Calculated properties

Q: What does HSE06 hybrid DFT give for Rb2MnFeC6N6 (Fm-3m)?
A: The maximum local spin moment is 1.006 μ_B.

Task: estimate the vdW-DF result for tetragonal Sc5Pt4Ga (P4/mmm, tetragonal) (remark: doubtful: it includes the strain energy of another functional's geometry).
Answer: formation enthalpy -1.16 eV/atom

Q: What does DFT-LDA give for rhombohedral ZrNb3Se8 (R-3m, rhombohedral)?
A: The density of states within about 0.4 eV of the Fermi energy is 0.539 states/eV per atom.

Q: What does GGA-PBEsol give for tetragonal TiNi2Pt (P4/mmm, tetragonal) (remark: doubtful: the average over energy may be far from the value at the Fermi level itself, and can even change the other way)?
A: The density of states within about 0.2 eV of the Fermi energy is 0.331 states/eV per atom.

Experimentally, unstrained Rh (Fm-3m) has a volume of 13.75 Å³/atom (diffraction).
Task: estimate the GFN1-xTB (tight binding) result for cubic Rh (Fm-3m, cubic) ((110)-plane biaxial strain: +1%).
Answer: average volume per atom 14.4 Å3/atom

Q: What does MACE-MPA-0 (machine-learned potential) give for Si7GeSn6 (Imm2) (remark: without LO-TO splitting)?
A: The top zone-centre optical mode is 360 1/cm.

Task: estimate the PET-OMat-S (machine-learned potential) result for orthorhombic Y2ScAlN4 (Pmm2, orthorhombic).
Answer: formation enthalpy -1.52 eV/atom

Q: What does r2SCAN meta-GGA give for trigonal Sr3NiNb2O9 (P-3m1, trigonal)?
A: The magnetic moment is 0.13 μB per atom.

Q: What does SevenNet-l3i5 (machine-learned potential) give for monoclinic Na2Li2RhO4 (C2/m, monoclinic)?
A: The minimum optical phonon frequency ω_min at the Γ point (imaginary modes negative) is 157.6 1/cm.

Q: What does GGA-PBEsol give for orthorhombic CaPb2Te3 (Immm, orthorhombic)?
A: The average volume per atom is 32.9 Å3/atom.

Q: What does r2SCAN meta-GGA give for SnSi5N8 (F-43m)?
A: The average volume per atom is 9.0 Å3/atom.

Q: What does r2SCAN meta-GGA give for tetragonal Np (P4/nmm, tetragonal) ((001)-plane biaxial strain: +3.6%)?
A: The density of states within about 0.2 eV of the Fermi energy is 2.568 states/eV per atom, the average vF is 1.812 10⁵ m/s, the strain energy per atom is 70.47 meV/atom and the avg. in-plane stress (+ = tension) is 14.62 GPa.

Q: What does HISS+SOC give for orthorhombic TiPt3Li2 (Cmmm, orthorhombic)?
A: The average volume per atom is 13.6 Å3/atom.

Q: What does MACE-MPA-0 (machine-learned potential) give for tetragonal BeCu2SiTe4 (I-42m, tetragonal)?
A: The average volume per atom is 25.8 Å3/atom.

Task: estimate the HSE06 hybrid DFT result for Ca2ScBiO6 (Fm-3m).
Answer: average volume per atom 13.5 Å3/atom

Q: What does EAM (force field) give for monoclinic FePt2Ni8 (C2/m, monoclinic)?
A: The modulus of rigidity (Hill average) is 68.15 GPa, the VRH Young's modulus is 182.3 GPa, the polycrystalline Poisson's ratio ν (Hill average) is 0.338, the longitudinal wave speed cL in a polycrystal is 4.776 km s⁻¹, the polycrystalline shear wave velocity is 2.364 km s⁻¹ and the Debye characteristic temperature from elastic data is 351.7 K.

Q: What does DFT-LDA give for tetragonal Ta5Pd2 (I4/mmm, tetragonal) (remark: doubtful: it includes the strain energy of another functional's geometry)?
A: The formation enthalpy is -0.21 eV/atom.

Q: What does DFT-LDA give for tetragonal PdIn5 (P4/mmm, tetragonal) (uniaxial strain ∥ [110]: +1.5%)?
A: The average volume per atom is 24.1 Å3/atom.

In experiments on unstrained PbO2 (Pbcn), the volume is 13.49 Å³/atom (diffraction).
Q: What does DFT-LDA give for α-PbO2 (uniaxial strain ∥ [100]: -2.4%) (remark: doubtful: it relaxed to a cell whose proportions differ from the given one's by over 8%)?
A: The average volume per atom is 13.1 Å3/atom.

Task: estimate the TM result for cubic Lu6In2N (Fm-3m, cubic).
Answer: average volume per atom 22.7 Å3/atom

Q: What does GGA-PBEsol give for tetragonal GdAgOSe (P4/nmm, tetragonal) ((001)-plane biaxial strain: +4.5%)?
A: The cell length a is 4.125 angstrom, the cell length c is 8.697 angstrom, the ρ is 8.083 g/cm3, the mean NN distance is 2.519 angstrom, the minimum first-shell distance around Se is 2.731 angstrom and the longest Se–X distance (X = first-shell neighbor) is 2.731 angstrom.

Task: estimate the GGA-PBEsol result for tetragonal Ca2IrO4 (I4/mmm, tetragonal).
Answer: density of states within about 0.2 eV of the Fermi energy 0.488 states/eV per atom

Task: estimate the GGA-PBEsol result for tetragonal Sr2Ca2Bi2Se (I4/mmm, tetragonal) (at 2 GPa).
Answer: average volume per atom 33.1 Å3/atom

Task: estimate the LAK result for WMo2IrO8 (P2/m).
Answer: density of states within about 0.4 eV of the Fermi energy 0.434 states/eV per atom

Task: estimate the r2SCAN meta-GGA result for orthorhombic WTi2IrO8 (Cmm2, orthorhombic) (uniaxial strain ∥ [001]: -0.75%).
Answer: cell length a 6.641 angstrom, lattice constant b 6.678 angstrom, cell length c 5.844 angstrom, ρ 7.686 g/cm3, mean NN distance 1.942 angstrom and minimum first-shell distance around Ti 1.884 angstrom

Task: estimate the GGA-PBEsol result for tetragonal CaZrNb2O8 (I-4m2, tetragonal) (shear strain of +3% between the [110] and [001] directions).
Answer: median optical transition energy 7.430 eV, strain energy per atom 0.961 meV/atom and τ_shear 0.756 GPa

Task: estimate the AM05 result for orthorhombic AlIn3N4 (Amm2, orthorhombic).
Answer: calculated Eg 0.54 eV

Task: estimate the GGA-PBEsol result for orthorhombic Ag3BrI2 (Imm2, orthorhombic).
Answer: polycrystalline shear wave velocity 0.996 km s⁻¹ and Debye characteristic temperature from elastic data 106.2 K

Q: What does r2SCAN+D3(BJ) give for rhombohedral SnS2 (R-3m, rhombohedral)?
A: The elastic stiffness coefficient c33 is 29.66 GPa, the elastic stiffness coefficient c44 is 8.74 GPa and the polycrystalline Poisson's ratio ν (Hill average) is 0.239.

Q: What does HSE06 hybrid DFT give for orthorhombic CaLu3Se4 (Cmmm, orthorhombic)?
A: The average volume per atom is 22.9 Å3/atom.

Task: estimate the r2SCAN meta-GGA result for tetragonal SrPdAgAsSb (P4/nmm, tetragonal).
Answer: formation enthalpy -0.63 eV/atom

Task: estimate the r2SCAN meta-GGA result for rhombohedral Cr2Ni2C (R-3m, rhombohedral) (constrained to the Cr2Rh2C lattice).
Answer: magnetic moment 0.92 μB per atom